## Cs2SrMnBr6 (P-3m1)
DFT-PBEsol results
volume: 36.7 Å³ per atom

## V2MoWPd8 (I4/mmm)
SevenNet-l3i5 (machine-learned potential) results
volume: 15.0 Å³ per atom

## awaruite (Ni₃Fe)
SevenNet-l3i5 (machine-learned potential) results
volume: 11.1 Å³ per atom
experiment: volume 11.14 Å³/atom (diffraction)

## Mo₃Co₅ (Cmmm, no. 65)
DFT-HSE06 results
volume: 11.8 Å³ per atom

## Hf₆Co₄Si₃Ge₃ (Amm2, no. 38)
DFT-PBEsol results
volume: 15.2 Å³ per atom

## Zn₂SnSiAs₄ (I4̄2m, no. 121)
DFT-HSE06 results
volume: 23.4 Å³ per atom

## W3MoS4Te4 (Cm)
rVV10 results
volume: 23.3 Å³ per atom

## Ti₃WSi₄ (Pmmm, no. 47)
DFT-PBEsol results
volume: 14.2 Å³ per atom

## Ti₃AlO (Cmcm, no. 63)
DFT-r2SCAN results
volume: 13.7 Å³ per atom

## AlIn3Ge4O14 (R-3m)
DFT-PBEsol results
volume: 10.3 Å³ per atom

## PdAsN (P2₁3, no. 198)
DFT-PBEsol results
volume: 13.2 Å³ per atom

## RhIr₃ (Fmmm, no. 69)
DFT-PBEsol results
volume: 13.9 Å³ per atom

## Ta₄GaTe₂Se₂S₄ (Imm2, no. 44)
DFT (LDA) results
volume: 21.7 Å³ per atom

## SrTaNO₂ (Ima2, no. 46)
DFT-r2SCAN results
volume: 13.2 Å³ per atom

## SrZn₂Ge₂ (P4/nmm, no. 129)
r²SCAN+SOC results
volume: 20.2 Å³ per atom

## Y₃Cu₃AlIn₂ (Amm2, no. 38)
DFT-PBEsol results
volume: 19.7 Å³ per atom

## Sr3Au2Sn (P4/mmm)
DFT-r2SCAN results
volume: 29.3 Å³ per atom

## Mg₇In₂ (P3̄1m, no. 162)
WC results
volume: 22.8 Å³ per atom

## Ti2TaSi5Ge (P1)
HSE03 results
volume: 14.4 Å³ per atom

## PbSnSTe (Cm)
r²SCAN+rVV10 results
volume: 29.4 Å³ per atom

## IrB₃ (P6₃/mmc, no. 194)
DFT-r2SCAN results
volume: 8.5 Å³ per atom

## LiAg₃Cl₄ (I4̄2m, no. 121)
DFT-HSE06 results
volume: 25.7 Å³ per atom

## Cd₂ZnSe₃ (P31m, no. 157)
r²SCAN+D4 results
volume: 26.4 Å³ per atom

## MgSc₃In (Cmcm, no. 63)
DFT-PBEsol results
volume: 22.3 Å³ per atom